Simulation summary

compound; space group; functional; remark; top zone-centre optical mode [cm-1]; observed
zirconium(IV) sulfide (ZrS2); P-3m1; PBE+D3(BJ); without LO-TO splitting; 324; highest zone-centre phonon 332.7 cm⁻¹ (1T trigonal (phase I), powder, Raman scattering)